First-principles data

Task: estimate the PBEsol+SOC result for Pb2FeWO6 (Fm-3m) (fixed Ba2FeWO6 cell).
Answer: DOS near E_F (about ±0.2 eV) 0.275 states/eV per atom, largest on-site spin moment 3.697 μB and maximum absolute site-resolved orbital moment m_orb 0.105 μB

Q: What does LDA+U give for SrGdO4 (Cm) (remark: doubtful: the cells may be in different spin or electronic states, so their differences needn't come from the stated change)?
A: The DOS near E_F (about ±0.2 eV) is 0.547 states/eV per atom.

Task: estimate the vdW-DF2 result for Sc3Zn2Cd (P4/mmm) (fixed Sc3Zn2In cell).
Answer: DOS near E_F (about ±0.2 eV) 1.066 states/eV per atom

Task: estimate the r2SCAN meta-GGA result for MgCdHgCuO4 (Cm).
Answer: DOS near E_F (about ±0.2 eV) 0.085 states/eV per atom, DOS spin polarization near E_F -5.07 % and largest on-site spin moment 0.652 μB

Q: What does revTPSS give for LaRuSn3 (I4mm)?
A: The DOS near E_F (about ±0.2 eV) is 0.397 states/eV per atom.

Task: estimate the GFN1-xTB (tight binding) result for Si3C (Pmn21) (under biaxial strain of -1% in the (100) plane).
Answer: DOS near E_F (about ±0.2 eV) 0.038 states/eV per atom, E_strain 2.572 meV/atom and direction-averaged in-plane stress σ_ip (positive for tension) -2.692 GPa

Task: estimate the optB86b-vdW result for HgBe4S2Te3 (R3m).
Answer: DOS near E_F (about ±0.2 eV) 0.074 states/eV per atom

Task: estimate the DFT (PBEsol) result for Ta2Ti3Ni (R-3m).
Answer: DOS near E_F (about ±0.2 eV) 1.192 states/eV per atom, Hill shear modulus 66.79 GPa, VRH Young's modulus 176.4 GPa, elastic stiffness constant C11 235.7 GPa, elastic stiffness constant C12 88.66 GPa and elastic stiffness constant C13 148.3 GPa

Task: estimate the HSEsol result for Cd3GeN (Pm-3m).
Answer: DOS near E_F (about ±0.2 eV) 0.389 states/eV per atom

Task: estimate the DFT-LDA result for La2Sc3P4As (Imm2) (under biaxial strain of +0.8% in the (010) plane).
Answer: DOS near E_F (about ±0.2 eV) 0.134 states/eV per atom

Q: What does SCAN+rVV10 give for Mg2LaAg2 (I4/mmm)?
A: The DOS near E_F (about ±0.2 eV) is 0.640 states/eV per atom.

Q: What does DFT-LDA give for InLuZn (P-62m) (remark: doubtful)?
A: The DOS near E_F (about ±0.2 eV) is 0.378 states/eV per atom.

Q: What does LAK give for Hf4WCr (P4/mmm)?
A: The DOS near E_F (about ±0.2 eV) is 1.141 states/eV per atom, the DOS spin polarization near E_F is 11.30 % and the largest on-site spin moment is 3.191 μB.

Task: estimate the AM05 result for V2Al (Cmcm) (under biaxial strain of +3% in the (010) plane).
Answer: DOS near E_F (about ±0.2 eV) 1.046 states/eV per atom

Q: What does r2SCAN meta-GGA give for Cu2Al7 (P-31m) (remark: doubtful)?
A: The DOS near E_F (about ±0.2 eV) is 0.307 states/eV per atom.

Task: estimate the DFT-LDA result for ZrPd3 (Pm-3m) (fixed TiPd3 cell).
Answer: DOS near E_F (about ±0.2 eV) 0.299 states/eV per atom and average v_F 3.060 10⁵ m/s

Task: estimate the HSE12s+SOC result for Hf2TaVC4 (Cmmm) (remark: doubtful: the cells may be in different spin or electronic states, so their differences needn't come from the stated change).
Answer: DOS near E_F (about ±0.2 eV) 0.255 states/eV per atom

Task: estimate the r2SCAN meta-GGA result for ZrFeRhGa (F-43m) (under biaxial strain of +1.5% in the (001) plane, other dimensions fixed).
Answer: DOS near E_F (about ±0.2 eV) 0.109 states/eV per atom, E_strain 8.795 meV/atom and direction-averaged in-plane stress σ_ip (positive for tension) 6.234 GPa

Q: What does DFT (PBEsol) give for Co2AgAl (P3m1)?
A: The DOS near E_F (about ±0.2 eV) is 0.805 states/eV per atom, the average v_F is 2.904 10⁵ m/s, the DOS spin polarization near E_F is -48.19 %, the Hill shear modulus is 56.86 GPa, the VRH Young's modulus is 151.9 GPa and the elastic stiffness constant C11 is 230.0 GPa.

Q: What does r2SCAN+rVV10 give for TiTaGe (I4/mmm)?
A: The DOS near E_F (about ±0.2 eV) is 0.493 states/eV per atom.

Q: What does DFT (PBEsol) give for rutile-type tungsten dioxide (under biaxial strain of +1% in the (100) plane)?
A: The DOS near E_F (about ±0.2 eV) is 0.265 states/eV per atom, the Drude plasma energy ħω_p averaged over directions is 4.242 eV, the orientationally averaged ρλ figure of merit is 15.74 10⁻¹⁶ Ω m², the E_strain is 2.534 meV/atom and the direction-averaged in-plane stress σ_ip (positive for tension) is 3.672 GPa.

Task: estimate the WC result for Pt5Au (P4/mmm) (under biaxial strain of -1.2% in the (001) plane).
Answer: DOS near E_F (about ±0.2 eV) 1.468 states/eV per atom

Task: estimate the AM05 result for MnZn2CoSe4 (P-42m) (uniaxially strained by +0.75% along [001]).
Answer: DOS near E_F (about ±0.2 eV) 0.753 states/eV per atom, DOS spin polarization near E_F -11.13 % and largest on-site spin moment 3.980 μB

Task: estimate the SCAN result for Al (Fm-3m) (+2.25% shear strain between [001] and [110]).
Answer: DOS near E_F (about ±0.2 eV) 0.371 states/eV per atom, average v_F 15.18 10⁵ m/s, Drude plasma energy ħω_p averaged over directions 12.45 eV, orientationally averaged ρλ figure of merit 5.202 10⁻¹⁶ Ω m², E_strain 0.648 meV/atom and σ_shear 0.747 GPa
Experiment gives unstrained Al (Fm-3m) a plasma energy of 14.98 eV and a product of resistivity and mean free path of 7.6 10⁻¹⁶ Ω m² (single crystal, by Fuchs' model, residual resistivity against thickness).